Task: estimate the DFT-HSE06 result for Pb3ZnSe3Te [R3m, rhombohedral].
Answer: cell volume per atom 28.9 Å³ per atom

Task: estimate the rVV10 result for Rh5Zn [P4/mmm] (+2.4% biaxial strain in the (001) plane).
Answer: cell volume per atom 14.7 Å³ per atom

Q: What does HSE12+SOC give for YRhC2 [C2]?
A: The cell volume per atom is 13.2 Å³ per atom.

Q: What does GFN1-xTB (tight binding) give for GaAl2P3 [Imm2, orthorhombic] (under 4 GPa)?
A: The cell volume per atom is 20.7 Å³ per atom.

Q: What does DFT-PBEsol give for Sc2Zr2CoNiZn2 [I4mm, tetragonal] (under 8 GPa)?
A: The cell volume per atom is 15.6 Å³ per atom.

Task: estimate the DFT-r2SCAN result for ZrPd3 [Pm-3m].
Answer: cell volume per atom 16.0 Å³ per atom
Measurements on ZrPd3 (P63/mmc) find a volume of 15.74 Å³/atom (diffraction).

Q: What does r²SCAN-L give for Hf2MoFe [Fm-3m, cubic]?
A: The cell volume per atom is 16.8 Å³ per atom.

Q: What does BEEF-vdW give for La2SnPbO2 [P4mm, tetragonal]?
A: The cell volume per atom is 24.5 Å³ per atom.

Q: What does DFT-HSE06 give for RuCoAl [Cmcm, orthorhombic]?
A: The cell volume per atom is 13.2 Å³ per atom.

Q: What does rigid-ion Morse (force field) give for rocksalt burnt lime [Fm-3m, cubic] (uniaxial strain ∥ [110]: +3%)?
A: The cell volume per atom is 13.8 Å³ per atom.
Measurements on unstrained CaO (Fm-3m) find a volume of 13.92 Å³/atom (298 K, diffraction).

Task: estimate the DFT-HSE06 result for YGaN2 [R3m, rhombohedral].
Answer: cell volume per atom 14.6 Å³ per atom

Task: estimate the HISS result for Hg5Se2Te3 [R3m, rhombohedral].
Answer: cell volume per atom 32.2 Å³ per atom

Q: What does DFT-HSE06 give for LaRuCo2 [C2/m, monoclinic] (remark: doubtful)?
A: The cell volume per atom is 19.6 Å³ per atom.

Task: estimate the TM result for BiCuO2 [P6_3/mmc, hexagonal].
Answer: cell volume per atom 17.3 Å³ per atom

Q: What does r²SCAN+SOC give for KHClI [Pm, monoclinic]?
A: The cell volume per atom is 37.1 Å³ per atom.

Task: estimate the vdW-DF-cx result for ZrTiSi2O8 [I-4m2, tetragonal].
Answer: cell volume per atom 10.4 Å³ per atom